LDA run on TiV2MoO6 (space group R3, no. 146) finished: maximum site-projected spin moment = 1.386 μB
SevenNet-l3i5 (machine-learned potential) run on RuNi4Al5 (space group P4/mmm, no. 123), +1.5% [001] uniaxial strain finished: ΔE vs. the undeformed cell = 0.792 meV/atom, σ (uniaxial, tension positive) = 1.343 GPa
SOGGA run on HfMnIr2Co2Al2 (space group P-4m2, no. 115) finished: density of states N(E) averaged over approximately E_F ± 0.2 eV = 0.199 states/eV per atom, spin polarization P close to the Fermi level = 90.97 %, maximum site-projected spin moment = 3.079 μB
r2SCAN+SOC run on cubic BaFeO3, -2.4% [111] uniaxial strain finished: total magnetic moment per atom = 0.80 μB/atom [lab value: unstrained BaFeO3 (cubic perovskite, Pm-3m): saturation moment per atom = 0.7 μB (powder, in a saturating field, magnetisation)]
PBEsol run on Rb2NaCoH6 (space group P-3m1, no. 164) finished: elastic constant C33 = 48.50 GPa, elastic constant C44 = 4.72 GPa, Poisson's ratio ν_H in the Hill approximation = 0.225, isotropic aggregate V_P = 3.160 km/s, S-wave velocity of the polycrystalline material = 1.882 km/s, elastic Debye temperature θ_D = 244.4 K
r2SCAN run on MgCd6ZnS8 (space group P-42m, no. 111), at a pressure of 4 GPa finished: average electron effective mass = 0.19 m_e
PBEsol run on ZrTiPd2Cu2Al2 (space group P-4m2, no. 115), +0.75% [001] uniaxial strain finished: density of states N(E) averaged over approximately E_F ± 0.2 eV = 0.462 states/eV per atom, ΔE vs. the undeformed cell = 0.187 meV/atom, σ (uniaxial, tension positive) = 0.529 GPa
optB88-vdW run on TaPt6Ga (space group P4/mmm) finished: density of states N(E) averaged over approximately E_F ± 0.2 eV = 0.198 states/eV per atom